DFT results

Q: What does PBE0@PBE give for Pb2SSe in Amm2?
A: The theoretical band gap Eg is 1.79 eV.
Measurements on PbS0.5Se0.5 (alloy, Fm-3m) find a band gap of 0.33 eV (300 K).

Q: What does HSE03 give for Ga2InO6Sc in R3?
A: The theoretical band gap Eg is 3.90 eV.

Q: What does PBE give for InO3Ta in R32?
A: The mass per unit volume is 7.479 g/cc, the ⟨dNN⟩ is 2.109 Å, the a is 6.032 Å, the length of lattice vector c is 14.53 Å and the mean Ta-site bond distance (CN = 6) is 2.025 Å.

Task: estimate the r2SCAN result for C2GeSi3 in I-4m2 (-1.5% (001) biaxial strain).
Answer: density of states N(E) averaged over approximately EF ± 0.2 eV 0.186 states/eV per atom

Q: What does SevenNet-l3i5 (machine-learned potential) give for α-gallium oxide in R-3c?
A: The atomic volume is 10.1 Å³/atom.
Experiment gives Ga2O3 (C2/m) a volume of 10.44 Å³/atom (273 K, diffraction).

Task: estimate the PBE result for a nanosheet of indium monoselenide (in-plane uniaxial ε = +2.4%, ⊥ shortest lattice translation, other dimensions kept constant).
Answer: theoretical minimum direct band gap 1.322 eV

Q: What does LDA give for AsBrGa2 in R3m (+1% (0001) biaxial strain) (remark: without LO-TO splitting)?
A: The highest Γ-point phonon frequency is 278 1/cm.

Task: estimate the PBEsol result for ZrVSi2 in Immm (on the lattice of TiVSi2).
Answer: ⟨dNN⟩ 2.500 Å and mean Zr-site bond distance (CN = 12) 2.687 Å

Q: What does optB88-vdW give for BN2Sb in P-6m2?
A: The density of states N(E) averaged over approximately EF ± 0.2 eV is 0.475 states/eV per atom and the ⟨vF⟩ is 4.590 10⁵ m/s.

Q: What does LDA give for CoGa5Y in P4/mmm (remark: doubtful: it includes the strain energy of another functional's geometry)?
A: The formation energy per atom is -0.52 eV atom⁻¹.

Task: estimate the PBEsol result for Nb2MoN3 in P-6m2.
Answer: density of states N(E) averaged over approximately EF ± 0.2 eV 0.375 states/eV per atom, Drude plasma energy ħω_p averaged over directions 3.986 eV, basal-plane Drude plasma energy ħω_p 4.337 eV, intraband plasma frequency ωp (E ∥ c) 3.168 eV, directionally averaged resistivity–mean free path product 12.43 10⁻¹⁶ Ω m² and in-plane ρλ product 11.05 10⁻¹⁶ Ω m²

Q: What does PBEsol give for tantalum pentoxide in Cmmm (-2% (100) biaxial strain)?
A: The longest Ta–neighbour distance in the first coordination sphere is 2.170 Å and the out-of-plane strain ε⊥ for the (100) orientation is 1.386 %.

Task: estimate the PBE+U result for AlFeO4Zn in Imma.
Answer: formation energy per atom -2.38 eV atom⁻¹

Task: estimate the PBE result for ScAlIn2N4 in P2/m (-1% biaxial strain in the (001) plane).
Answer: strain energy Es 3.025 meV per atom and mean in-plane stress σ∥ (positive = tensile) -4.291 GPa

Q: What does PBE give for TiZn2 in P6_3/mmc?
A: The a is 5.079 Å, the length of lattice vector c is 8.170 Å, the mass per unit volume is 6.501 g/cc and the ⟨dNN⟩ is 2.636 Å.
In the lab, it shows a = 5.064, c = 8.21 Å (MgZn2 type (C14), X-ray diffraction).

Task: estimate the LDA result for Cs2FH in R-3m (remark: doubtful; without LO-TO splitting).
Answer: highest Γ-point phonon frequency 637 1/cm